Task: estimate the PBEsol result for Zn₃Se₂Te (space group #21) (remark: doubtful).
Answer: average ε∞ 8.126, average κL at 300 K 10.75 W/m·K, Tr(κL)/3 at 300 K with zero isotopic mass variance 11.11 W/m·K and n_avg (long-wavelength limit, mean over directions) 2.850

Q: What does PBEsol give for orthorhombic BaSi2 (space group Pnma) (remark: doubtful)?
A: The average ε∞ is 14.19 and the n_avg (long-wavelength limit, mean over directions) is 3.768.

Q: What does PBEsol give for Zr₄Rh₄Bi₃Sb (space group #215) (remark: doubtful)?
A: The average ε∞ is 18.12 and the n_avg (long-wavelength limit, mean over directions) is 4.257.

Q: What does PBEsol give for BeCd₄S₂Se₃ (space group #44) (remark: doubtful)?
A: The average ε∞ is 7.080 and the n_avg (long-wavelength limit, mean over directions) is 2.661.

Task: estimate the PBEsol result for Sr₂SbCl (space group #166) (cell parameters taken from Sr₂AsCl) (remark: doubtful).
Answer: average ε∞ 9.184 and n_avg (long-wavelength limit, mean over directions) 3.030

Q: What does r2SCAN+D3(BJ)-ATM give for Cs₂TeCl₄IBr (space group #107)?
A: The average ε∞ is 3.633, the n_avg (long-wavelength limit, mean over directions) is 1.906 and the refractive index difference ne − no is 0.174.

Task: estimate the PBEsol result for Ba₄TeO₃ (space group #221).
Answer: average ε∞ 5.328, n_avg (long-wavelength limit, mean over directions) 2.308 and refractive index difference ne − no 0.000

Q: What does PBEsol give for ordered Li₃Sb₀.₅As₀.₅ (space group #123) (periodic 1/1 multilayer) (remark: doubtful)?
A: The average ε∞ is 9.529 and the n_avg (long-wavelength limit, mean over directions) is 3.087.

Q: What does r2SCAN+D4 give for Ba₂SrCaC₄O₁₂ (space group #6)?
A: The average ε∞ is 2.686 and the n_avg (long-wavelength limit, mean over directions) is 1.639.

Q: What does AM05 give for α-TeO₂ (space group #92)?
A: The average ε∞ is 5.426, the n_avg (long-wavelength limit, mean over directions) is 2.329 and the refractive index difference ne − no is 0.162.
Experiment gives it an electronic permittivity of 5.38 (alpha, tetragonal paratellurite, single crystal, along c, 300 K, FT-IR reflectance), a refractive index of 2.26 (at 633 nm) and a size of the birefringence of 0.16 (paratellurite, single crystal, at 589 nm).

Task: estimate the r2SCAN result for Cd5S2Te3 (space group I-4m2) (remark: doubtful).
Answer: average ε∞ 6.917 and n_avg (long-wavelength limit, mean over directions) 2.630

Q: What does r2SCAN give for BeCu₂BrCl₃ (space group #8)?
A: The average ε∞ is 3.603 and the n_avg (long-wavelength limit, mean over directions) is 1.898.

Task: estimate the PBEsol result for LaWN₃ (space group #11) (cell parameters taken from YWN₃) (remark: doubtful).
Answer: average ε∞ 7.939 and n_avg (long-wavelength limit, mean over directions) 2.818

Task: estimate the r2SCAN+D3(BJ) result for LiTa3O8 (space group C2/c).
Answer: average ε∞ 4.736 and n_avg (long-wavelength limit, mean over directions) 2.176

Task: estimate the r2SCAN result for CsIn2ClBr2 (space group I4/mmm) (remark: doubtful: two programs disagree under PBEsol).
Answer: average ε∞ 4.112 and n_avg (long-wavelength limit, mean over directions) 2.028

Q: What does PBEsol give for LiTlO₂ (space group #156) (remark: doubtful)?
A: The average ε∞ is 5.042 and the n_avg (long-wavelength limit, mean over directions) is 2.245.